First-principles data

MgZnCo4O8 in F-43m | SevenNet-0+D3(BJ) (machine-learned potential) | wavenumber of the lowest-lying optical phonon at the Brillouin zone centre (negative if imaginary) 147.3 cm⁻¹
O4 Si1 Ti1 in Cmmm, No. 65 | DFT-PBE | hole effective mass (harmonic mean over directions) 1.917 m0
HfTi2VO8 in Pmmm, +1% uniaxial strain along [001] | MACE-MPA-0 (machine-learned potential) | E(ε) − E(0) 1.217 meV/atom | uniaxial stress (tension positive) 3.450 GPa
Ag1 Cu4 Ni1 in Cm, No. 8 | DFT-PBEsol | mean density of states in a window of roughly ±0.2 eV centred on E_F 0.405 states/eV per atom
K1 O6 Ta1 Ti1 Y1 in P4mm, No. 99 | LAK | theoretical bandgap 0.0 eV
Hf1 S1 Se1 in P3m1, No. 156, +4.5% [0001]/[1-100] shear strain | PBE+D3(BJ) | average nearest-neighbor distance 2.577 Å | shortest Hf–neighbor distance in the first coordination shell 2.533 Å | d_max from Hf to its first coordination shell 2.673 Å
bcc Ag | DFT (LDA) | volume 16 Å3/atom; vs expt.: Ag (Fm-3m): volume 17.05 Å³/atom (293 K, diffraction)
cubic Cs2AgInCl6, +4.5% (001) biaxial strain | PET-OMAD-S (machine-learned potential) | E(ε) − E(0) 13.13 meV/atom | avg. in-plane stress (+ = tension) 1.361 GPa
O1 Sc2 Se1 Te1 in R3m, No. 160 | DFT-PBE | mean density of states in a window of roughly ±0.2 eV centred on E_F 0.156 states/eV per atom
MgCl2, sheet | DFT-r2SCAN | valence band maximum below the vacuum level 8.7 eV
Pb2 S1 Se1, nanosheet, under an in-plane biaxial strain of -1.5% | WC | E(ε) − E(0) 5.774 meV/atom | mean normal membrane stress (tension positive) -1.404 N/m
Co2 Ni1 Pt1 in P4/mmm, No. 123 | SevenNet-l3i5 (machine-learned potential) (remark: without LO-TO splitting) | highest Γ-point phonon frequency 262 cm⁻¹